Calculated properties

Calculations on a (11-20)-oriented ordered Hg0.5Zn0.5Se surface [R3m, #160] (6.2 Å film) with hybrid DFT (HSE06) yield an IP of 6.09 eV.
With PBE+D3(BJ), we obtain for a free-standing 2D crystal of SnSb2Se2Te2 [R3m, #160] (2 layers) an average nearest-neighbor distance of 2.930 Å, a thickness excluding van der Waals radii of 23.89 Å and a mean spacing of neighbouring layers of 13.31 Å.
Calculations on PbSnSSe [R3m, #160] with DFT-PBE yield a lowest ω_opt(Γ) (< 0 if imaginary) of 26.32 cm-1.
With DFT-PBEsol, we obtain for the (0001) surface of SnO2 [P3221] (14.6 Å film) an E_vac − E_CBM of 5.81 eV. Experimentally, SnO2 (P42/mnm) has an electron affinity of 4.8 eV.
With r2SCAN+rVV10, we obtain for a slab model of the (110) surface of cesium hexabromoplatinate (about 8 Å thick, with F for the outermost Br) an E_vac − E_CBM of 4.13 eV.
Calculations on CdCl2-type nickel chloride with DFT (LDA) yield a highest spin magnetic moment among all atomic sites of 1.389 μB. As measured, NiCl2 (R-3m) has an ordered moment of 2.11 μB (for Ni).
With PET-OMat-S (machine-learned potential), we obtain for a (110)-oriented ordered Ta0.5Nb0.5Ru surface [P4/mmm, #123] (6.5 Å film) a surface energy γ of 2.36 J/m^2.
Calculations on a (101)-oriented tetragonal germanium dioxide surface (4.8 Å film) with DFT-PBEsol yield an IP of 8.25 eV.